Calculated properties

formula, space group, expt., theory, remark, result
Ni3S2, "R32, rhombohedral", "a = 5.741, c = 7.139 Å (heazlewoodite)", OFR2, -, lattice constant a 5.668 Å; lattice constant c 7.010 Å
RuO2, Pa-3, "RuO2 (P42/mnm): band gap = 0 eV (a metal, no gap)", BLYP, -, theoretical band gap 0.00 eV
Ca4Al6WO16, "I-43m, cubic", -, HSE06+D3, D3 may have made this false, elastic constant C33 117 GPa; elastic constant C44 56.8 GPa; elastic constant C66 56.8 GPa
LiV3O8, "P2_1/m, monoclinic", -, "PBEsol, harmonic, on the crystal relaxed again in that", without LO-TO splitting, top optical phonon 1038 cm-1
Gd2O3, "Ia-3, cubic", -, revPBE, -, net moment 0.00 μB/atom
scheelite LiGdF4, -, -, HSEsol, in its own antiferromagnetic order, net moment 0.00 μB/atom
tetragonal BaWO4, -, -, PBE0, -, isotropic shear modulus 25.9 GPa; isotropic Young's modulus 67.9 GPa; isotropic Poisson's ratio 0.310; elastic constant C11 95.5 GPa; elastic constant C12 51.4 GPa; elastic constant C13 41.0 GPa
MnPSe3, "R-3, rhombohedral", -, r²SCANh, in its own antiferromagnetic order, net moment 0.00 μB/atom
CsCl-type ScAu, -, volume = 19.14 Å³/atom (diffraction), r²SCAN, -, volume 19.4 Å³/atom
green phase BaEr2CuO5, -, "a = 12.142, b = 5.646, c = 7.107 Å (diffraction, on the paper's own axes)", r²SCAN+D4, -, lattice constant a 12.032 Å; lattice constant b 5.604 Å; lattice constant c 7.055 Å
Y3Fe5O12, "Ia-3d, cubic", "C44 = 76.6 GPa (298 K, ultrasonic velocities)", revPBE, -, elastic constant C33 218 GPa; elastic constant C44 64.5 GPa; elastic constant C66 64.5 GPa
tetragonal BaTiO3, -, "formation enthalpy = -1660 kJ/mol (298 K, Barin's thermochemical tables)", optB86b-vdW, -, energy of formation -3.36 eV/atom